First-principles data

Task: estimate the HSE06 result for Cu8Ga7TcO16 (P1, No. 1).
Answer: calculated E_gap 0.50 eV

Q: What does r2SCAN give for ordered Mg0.2Zn0.8S (P3m1, No. 156)?
A: The mean atomic volume is 20.2 Å3/atom.

Q: What does r2SCAN give for Ta5AuS (F-43m, No. 216)?
A: The calculated E_gap is 0.00 eV.

In experiments on SiO2 (P3221), the shear modulus is 44.3 GPa (295 K, Voigt-Reuss-Hill average of measured elastic constants) and the Young's modulus is 76 GPa (quartz, single crystal, whisker, tensile along whisker axis).
Task: estimate the r²SCAN+U result for quartz (silicon(IV) oxide) (P3221, No. 154).
Answer: elastic shear modulus 44 GPa and E-modulus 96 GPa

Q: What does r2SCAN give for Ba4(CN2)N2 (Pnma)?
A: The calculated E_gap is 1.39 eV.

As measured, As2Se3 (amorphous) has an optical gap of 1.76 eV (298 K, Tauc gap). As measured, As2Se3 (amorphous, glass) has a density of 4.69 g/cm³. As measured, As2Se3 (phase not stated) has a smallest direct gap of 2.0 eV (single crystal, 300 K, optical absorption).
Q: What does HSE06+D3 give for As2Se3 (arsenic(III) selenide) (Pnma, No. 62)?
A: The calculated minimum vertical gap between the valence and conduction bands is 1.28 eV, the calculated band gap with SOC is 1.16 eV, the mass per unit volume is 5.62 g/cm3 and the decomposition energy ΔEd (compound minus competing phases) is 23 meV/atom.

Task: estimate the r2SCAN result for Ta5Ni (0 0 1) (C2/m, No. 12) (non-spin-polarized).
Answer: work function Φ 4.08 eV

Task: estimate the r2SCAN result for the (010) surface of HoNiAl4 (Cmcm) (remark: on (010), next to Ho).
Answer: H2S dissociation barrier relative to the adsorbed molecule at the r2SCAN level 0.27 eV and DFT-r2SCAN transition-state energy for bond cleavage in H2S -0.599 eV

Q: What does r2SCAN give for KGdPdO3 (C2/m)?
A: The elastic shear modulus is 48 GPa and the E-modulus is 121 GPa.

Task: estimate the an estimate of Ce³⁺'s light (PBEsol ΔSCF and a learned potential's force constants, scaled to measurement) result for Y2ZrO5 (P21/c, No. 14).
Answer: est. Ce(III) 5d-to-4f transition energy in emission 2.66 eV

Q: What does r2SCAN give for ordered Li2Mg0.5Hg0.5 (01-11) (P-3m1, No. 164)?
A: The surface energy σ is 0.62 J/m2.

Q: What does r²SCAN+rVV10 give for HfMnAs (Pnma, No. 62)?
A: The mean atomic volume is 15.8 Å3/atom.